DFT results

Formula	Symmetry	Case	Functional	Remark	Highest phonon wavenumber at q = 0 (without LO–TO splitting) [cm^-1]	lab value
orthorhombic Cs3InP2	Ibam	-	GGA-PBEsol	without LO-TO splitting	263	-
rhombohedral BN4SbSi	R3	-	MACE-MPA-0 (machine-learned potential)	without LO-TO splitting	966	-
B27 titanium monosilicide	-	-	HSE	without LO-TO splitting	473	-
monoclinic PbS4Te2Zn5	Cm	constrained to the HgZn5S4Te2 lattice	PET-MAD-S 1.6 (machine-learned potential)	without LO-TO splitting	328	-
Ni2AuIn	P4/mmm	-	HSE	without LO-TO splitting	219	-
rhombohedral InLa2O6Sc	R-3	constrained to the La2AlInO6 lattice	SevenNet-0+D3(BJ) (machine-learned potential)	without LO-TO splitting	752	-
monoclinic Br3Te	Cm	at 1.5 gigapascals	HSE06+D3	without LO-TO splitting	240	-
Na2YAsO4	P2/m	-	vdW-DF2	without LO-TO splitting	487	-
tetragonal AgBa2Cu	P4/mmm	-	GGA-PBEsol	without LO-TO splitting	99	-
orthorhombic NbSi4Ti	F222	-	GGA-PBEsol	without LO-TO splitting	427	-
Sn3GeSi	R3m	+3.6% shear strain between [1-100] and [0001]	MACE-MPA-0 (machine-learned potential)	without LO-TO splitting	299	-
monoclinic HfNb3S8	C2/m	-	rVV10	without LO-TO splitting	358	-
tetragonal CdHgSe4Zn2	I-4	-	HSE	without LO-TO splitting	211	-
orthorhombic B4Nb2Sc	Immm	-	PET-OMAD-S (machine-learned potential)	without LO-TO splitting	704	-
cubic AlGePt	F-43m	constrained to the PtAlSn lattice	r²SCAN	without LO-TO splitting	191	-
tetragonal Pd8STe	P-4	(001) in-plane biaxial strain of -2.4%	CHGNet 0.3.0 (machine-learned potential)	without LO-TO splitting	229	-
trigonal S3Se3Si2Ti	P3m1	-	rVV10	without LO-TO splitting	494	-
rhombohedral Mg2Pb2S5Sn	R3m	[0001] axis strained uniaxially by +2.4%	MACE-MPA-0 (machine-learned potential)	without LO-TO splitting	290	-
BeCu2Cl4	I-42m	at 16 GPa	GGA-PBEsol	without LO-TO splitting	636	-
orthorhombic F2HNa3	Immm	+1.6% strain along the [001] axis, no transverse cell relaxation	GGA-PBEsol	without LO-TO splitting	794	-
C4F12P2	P-1	at 1 GPa	r²SCAN+D3(BJ)	without LO-TO splitting	1191	-
tetragonal LaSiZn3	P4mm	-	GGA-PBEsol	without LO-TO splitting	313	-
Ta6CN2	P312	-	HSE	without LO-TO splitting	705	-
1T-VSe2	P-3m1	+1% uniaxial strain along [0001]	r²SCAN+D3(BJ)	without LO-TO splitting	318	-
rhombohedral BaHgInPd	R3m	-	LDA	without LO-TO splitting	150	-
trigonal Cd4Mg2S3Se3	P3m1	-	GGA-PBEsol	without LO-TO splitting	359	-
orthorhombic Cd4MgSSe4	Imm2	-	GGA-PBEsol	without LO-TO splitting	326	-
tetragonal platinum(II) sulfide (PtS)	P42/m	(001) in-plane biaxial strain of -0.75%	GGA-PBEsol	without LO-TO splitting	448	-
orthorhombic Cu3Mo	Pmmn	-	GGA-PBEsol	without LO-TO splitting	266	-
tetragonal C3NbVW	I4mm	[100] axis strained uniaxially by +1%	r²SCAN	without LO-TO splitting	754	-
wurtz-stannite CdCu2Se4Si	-	-	HSE	without LO-TO splitting	428	-
rocksalt cadmium sulfide	-	+1% (110) biaxial strain, out-of-plane dimension fixed	HSE	without LO-TO splitting	118	CdS (F-43m): highest zone-centre phonon 246 cm⁻¹ (film, 4.1 nm, 100 K, in situ resonant Raman)